With PBEsol+SOC, we obtain for orthorhombic Fe3 Ga1 in Immm a density of states within about 0.2 eV of the Fermi level of 0.759 states/eV per atom, a largest spin moment on one atom of 2.263 μB and a largest orbital moment on one atom, in size of 0.061 μB. Experimentally, Fe3 Ga1 (Fm-3m) has an ordered moment of 2.18 μB (for Fe, 298 K, site D). With DFT (r2SCAN), we obtain for Hf2W7 in P-3m1 (-3% biaxial strain in the (0001) plane, other dimensions held) a mean distance to the nearest neighbour of 2.702 Å, a shortest distance from Hf to its first shell of neighbours of 2.714 Å and a longest distance from Hf to its first shell of neighbours of 3.155 Å. Calculations on In2Ga2Sb3As in Pm with PET-MAD-S 1.6 (machine-learned potential) yield an elastic Debye temperature of 226.5 K. Calculations on monoclinic S5 Se3 Sn3 W1 in Cm with SevenNet-0 (machine-learned potential) yield a shear modulus (Hill average) of 14.40 GPa, a Young's modulus (Hill average) of 36.75 GPa, a Poisson's ratio (Hill average) of 0.276, a longitudinal speed of sound in a polycrystal of 2.997 km/s, a transverse speed of sound in a polycrystal of 1.668 km/s and an elastic Debye temperature of 189.0 K. Calculations on tetragonal O6 Se1 Y2 in I-42m ((110) biaxial strain, ε = -3%) with DFT (r2SCAN) (remark: doubtful) yield a hole mass (harmonic mean over directions) of 1.735 m_e. With DFT-PBEsol, we obtain for tetragonal K2 Li2 Se1 Te1 in P4mm a mean electron effective mass of 0.26 electron masses. With DFT (LDA), we obtain for Zn2SSe in Cm (Cm order with 44% unlike pairs) a formation energy of -0.80 eV per atom. With BLYP, we obtain for cubic Co1 Ir1 Ta1 Zn1 in F-43m a net magnetic moment of 0.23 μB per atom. Calculations on hexagonal As1 Hf1 P1 Zr1 in P-6m2 with DFT (r2SCAN) yield a density of states within about 0.2 eV of the Fermi level of 0.256 states/eV per atom, a shear modulus (Hill average) of 84.59 GPa, a Young's modulus (Hill average) of 211.0 GPa, an elastic constant C11 of 214.9 GPa, an elastic constant C12 of 90.88 GPa and an elastic constant C13 of 99.05 GPa. With vdW-DF-C09, we obtain for monoclinic Ag1 Cu7 in P2/m a density of states within about 0.2 eV of the Fermi level of 0.269 states/eV per atom. With PET-OMat-S (machine-learned potential), we obtain for BiS2 in C2/m (at 4 GPa) a volume of 22.4 Å³ per atom. Calculations on monoclinic In1 Se1 Tl1 in C2/m ((001) biaxial strain, ε = +1.5%) with DFT (LDA) yield a density of states within about 0.2 eV of the Fermi level of 0.232 states/eV per atom. With DFT (r2SCAN), we obtain for orthorhombic Al1 Se3 Ti1 in Pnma a calculated band gap of 0.00 eV. With DFT (r2SCAN), we obtain for Pb3O4 in P42/mbc (-2.4% uniaxial strain along [110]) a lattice constant a of 8.816 Å, a lattice constant c of 6.684 Å, a density of 8.769 g/cm³, a mean distance to the nearest neighbour of 2.192 Å, a shortest distance from Pb to its first shell of neighbours of 2.134 Å and a longest distance from Pb to its first shell of neighbours of 2.339 Å. In experiments on unstrained Pb3O4 (P42/mbc), the density is 9.1 g/cm³ (298 K). In experiments on unstrained Pb3O4 (minium, P42/mbc), a = 8.8, c = 6.56 Å. With TPSS, we obtain for NiAs-type aluminum arsenide in P63/mmc (-2% axial strain in the [0001] direction) a density of states within about 0.2 eV of the Fermi level of 0.166 states/eV per atom, a mean Fermi velocity of 7.120 10⁵ m/s, an energy relative to the unstrained cell of 2.162 meV/atom and a uniaxial stress, positive in tension of -2.067 GPa. With DFT-PBEsol, we obtain for orthorhombic Cs1 Na1 Pd1 Se2 in Imm2 a calculated smallest direct gap of 1.183 eV. Calculations on CuCd2GaTe4 in Pmn21 with PET-OMat-S (machine-learned potential) yield a volume of 32.0 Å³ per atom. Calculations on tetragonal Cr1 Cu1 Pt2 in P4/mmm with hybrid DFT (HSE06) yield a formation energy of -0.40 eV per atom. With r²SCAN+D3(BJ), we obtain for monoclinic C34H28N4 in C2/m (remark: doubtful: two programs disagree under rVV10) a lattice constant b of 6.658 Å. In experiments on it, b = 6.837 Å (single crystal, 296 K, single-crystal X-ray diffraction, on the paper's own axes). Calculations on orthorhombic Co2 Ni1 Rh1 in Pmm2 ((001) biaxial strain, ε = +0.75%) with DFT (LDA) yield a density of states within about 0.2 eV of the Fermi level of 1.143 states/eV per atom, a mean Fermi velocity of 2.644 10⁵ m/s, a spin polarisation near the Fermi level of -29.95 % and a largest spin moment on one atom of 1.628 μB. With SevenNet-0 (machine-learned potential), we obtain for orthorhombic In5 La4 Se13 in Pbam (same cell size and shape as La4In5S13) a bulk modulus of 90 GPa. With DFT (LDA), we obtain for hexagonal Ga4 Se3 Te1 in P63mc (+1.5% axial strain in the [1-100] direction) an energy relative to the unstrained cell of 1.434 meV/atom and a uniaxial stress, positive in tension of 1.213 GPa. Calculations on tetragonal Br2 Ca3 Cl1 P1 in P4/mmm (same cell size and shape as Ca3AsClBr2) with DD-r²SCANH yield a calculated band gap of 3.33 eV. Calculations on Pt2Sn3 in P63/mmc with DFT (r2SCAN) yield a calculated band gap of 0.00 eV. With r²SCAN+rVV10, we obtain for cubic tungsten triselenide (WSe3) in Pm-3m a density of states within about 0.2 eV of the Fermi level of 0.666 states/eV per atom and a mean Fermi velocity of 5.882 10⁵ m/s. With LAK, we obtain for monoclinic Ga1 O4 Os1 in P21/c a density of states within about 0.4 eV of the Fermi level of 0.493 states/eV per atom. Calculations on tetragonal indium monosulfide (InS) in I4/mmm (under an applied pressure of 1.5 GPa) with MS-PBEl yield a volume of 22.2 Å³ per atom. Experiment gives InS (Pnnm) at ambient pressure a volume of 23.29 Å³/atom (diffraction). With hybrid DFT (HSE06), we obtain for theta-tantalum nitride (-3.6% (10-10) biaxial strain, out-of-plane dimension fixed) an energy relative to the unstrained cell of 91.37 meV/atom and a mean in-plane stress, positive in tension of -41.49 GPa. With MACE-MPA-0 (machine-learned potential), we obtain for triclinic Ag1 Mn1 O5 P1 in P-1 (remark: without LO-TO splitting) a highest zone-center phonon frequency of 904 cm⁻¹. Calculations on trigonal C2 Cr1 N2 Nb3 in P3m1 with DFT (r2SCAN) yield a density of states within about 0.2 eV of the Fermi level of 0.308 states/eV per atom. With DFT-PBEsol, we obtain for cubic Pb1 Pd1 Zr1 in F-43m (same cell size and shape as TiPdPb) a shear modulus (Hill average) of 63.51 GPa, a Young's modulus (Hill average) of 169.9 GPa, an elastic constant C11 of 251.4 GPa, an elastic constant C12 of 135.5 GPa and an elastic constant C44 of 67.53 GPa. With DFT (LDA), we obtain for tetragonal Al1 In1 Ni2 Ta2 in P-4m2 (same cell size and shape as Ta2Pt2AlIn) a shear modulus (Hill average) of 62.45 GPa, a Young's modulus (Hill average) of 150.6 GPa, an elastic constant C11 of 168.6 GPa, an elastic constant C12 of 47.59 GPa, an elastic constant C13 of 40.84 GPa and an elastic constant C33 of 172.7 GPa.